Calculated properties

When SnSi3S8 (C2) is calculated with revPBE, the volume is 26.3 Å³/atom.
We ran GFN1-xTB (tight binding) on As2Ga5InP4 (P1, triclinic) and found that its volume is 23.2 Å³/atom.
When ZrSeTe (P3m1) is calculated with DFT (LDA), the volume is 26.3 Å³/atom.
We ran DFT (PBEsol) on GeNiPtSi (Pmn2_1, orthorhombic) and found that its volume is 14.1 Å³/atom.
When β-InSe (P63/mmc) is calculated with r2SCAN+D3(BJ), the volume is 29.7 Å³/atom.
When MnP-type NiSi (Pnma, orthorhombic) is calculated with DFT (PBEsol), the volume is 11.8 Å³/atom. Experiment gives it a volume of 12.15 Å³/atom (diffraction).
When C5GePb2Si4 (Pm, monoclinic) is calculated with PET-MAD-S 1.6 (machine-learned potential), the volume is 14.4 Å³/atom.
We ran DFT (PBEsol) on Ba2CaO9Ta3 (P-3m1, trigonal) and found that its volume is 13.3 Å³/atom.
We ran EAM (force field) on fcc Co and found that its volume is 11.3 Å³/atom. Experiment gives Co (Fm-3m) a volume of 11.17 Å³/atom (diffraction).
We ran DFT (PBEsol) on BrCl2Li3 (Immm, orthorhombic) and found that its volume is 17.4 Å³/atom.
When AlGa2In3S4Te4 (Pm, monoclinic) is calculated with PET-OMat-S (machine-learned potential), the volume is 27.8 Å³/atom.
We ran MACE-MPA-0 (machine-learned potential) on ordered In0.25Ga0.75Sb (P-43m, cubic) and found that its volume is 31.4 Å³/atom.
When GeO8Si2Sn (C2, monoclinic) is calculated with rigid-ion Morse (force field), the volume is 19.5 Å³/atom.
When GeSiW (Cmmm, orthorhombic) is calculated with DFT (PBE), the volume is 14.6 Å³/atom.
When CaGeH2O4 (I-42d, tetragonal) is calculated with DFT (PBEsol), the volume is 10.2 Å³/atom.
When CoNi2Si6 (Immm, orthorhombic) is calculated with DFT (r2SCAN), the volume is 12.7 Å³/atom.
When Ba3O12Sn4Sr (Pmm2, orthorhombic) is calculated with DFT (PBEsol), the volume is 14.0 Å³/atom.
When CrN3Ti2 (Immm, orthorhombic) is calculated with DFT (r2SCAN), the volume is 9.3 Å³/atom.
When Bi4Sb4SeS5Te6 (Pm) is calculated with PBE+D3(BJ), the volume is 28.5 Å³/atom.
When Cs2FCl (P4/mbm) is calculated with DFT (PBEsol), the volume is 30.7 Å³/atom.
We ran PET-MAD-S 1.6 (machine-learned potential) on Ge8Mo2TiW (Pm, monoclinic) and found that its volume is 15.8 Å³/atom.
We ran DFT (PBEsol) on δ-AuSn (P63/mmc) and found that its volume is 22.5 Å³/atom. Measurements on it find a volume of 22.35 Å³/atom (diffraction).
We ran MACE-MPA-0 (machine-learned potential) on As2CdSn (R-3m, rhombohedral) and found that its volume is 23.2 Å³/atom.
When AlCuNi (Cm, monoclinic) is calculated with DFT (PBE), the volume is 12.4 Å³/atom.
We ran rigid-ion Morse (force field) on monoclinic ZrO2 (P21/c) and found that its volume is 11.8 Å³/atom. In experiments on ZrO2 (P21/c), the volume is 11.72 Å³/atom (diffraction).
When Ba2O6TiV (P4/mmm, tetragonal) is calculated with DFT (PBE), the volume is 12.7 Å³/atom.
We ran DFT (LDA) on HfIP (P3m1, trigonal) and found that its volume is 25.2 Å³/atom.
When delafossite CuInO2 (R-3m, rhombohedral) is calculated with SevenNet-l3i5 (machine-learned potential), the volume is 14.2 Å³/atom. Experiment gives CuInO2 (R-3m) a volume of 13.60 Å³/atom (diffraction).
When WMo3N2 (Imm2) is calculated with DFT (PBE), the volume is 12.2 Å³/atom.
When γ-BrCu is calculated with DFT (PBEsol), the volume is 21.8 Å³/atom. In the lab, it shows a volume of 23.03 Å³/atom (diffraction).
We ran SevenNet-0 (machine-learned potential) on ordered Si0.5Ge0.5O2 (I4_1md, tetragonal) and found that its volume is 8.9 Å³/atom.
When AlB3P4 (P-43m, cubic) is calculated with PET-OMAD-S+D3(BJ) (machine-learned potential), the volume is 13.4 Å³/atom.